Q: What does HSE06@PBE give for the (010) surface of lanthanum lutetium oxide (LaLuO<sub>3</sub>) (P2<sub>1</sub>/m, no. 11) (5.6 Å slab)?
A: The CBM depth below vacuum is 1.22 eV.

Q: What does GGA-PBEsol give for MoAlB MAB phase?
A: The a is 3.189 Å, the unit cell dimension b is 13.98 Å, the c lattice constant is 3.091 Å, the ρ<sub>calc</sub> is 6.447 g/cc, the mean NN distance is 2.149 Å and the min. internuclear distance is 1.805 Å.
In the lab, it shows a = 3.199, b = 13.922, c = 3.094 Å (single crystal, 293 K, single-crystal diffraction, on the paper's own axes) and a density of 6.373 g/cm³.

Task: estimate the GGA-PBEsol result for V<sub>Al</sub><sup>×</sup> (site 1 of 4) in ordered Ga<sub>0.5</sub>Al<sub>0.5</sub>As (P3m1, no. 156) (simulation box of 48 atoms) (remark: doubtful).
Answer: total magnetic moment per cell 0.913 μB

Task: estimate the GGA-PBE result for Ta substituting for Zr (site 1 of 3) in HfZr3S8 (Pm) (1 in 6) (remark: doubtful: it includes the strain energy of another functional's geometry).
Answer: substitution energy E<sub>sub</sub> 2.33 eV

Task: estimate the GGA-PBEsol result for P substituting for Si (site 2 of 4) in SnGeSi (P3m1) (1 in 12) (remark: doubtful).
Answer: substitution energy E<sub>sub</sub> 0.24 eV

Q: What does r²SCAN give for ScCoSi (Pnma)?
A: The density of states N(E) averaged over approximately E<sub>F</sub> ± 0.4 eV is 0.466 states/eV per atom.

Task: estimate the r²SCAN result for a (100) film of ThPd2Si2 (about 10 Å thick, with Fe for the outermost Pd).
Answer: work function 4.28 eV

Q: What does r²SCAN give for WAs2 (C2/m)?
A: The density of states N(E) averaged over approximately E<sub>F</sub> ± 0.2 eV is 0.378 states/eV per atom.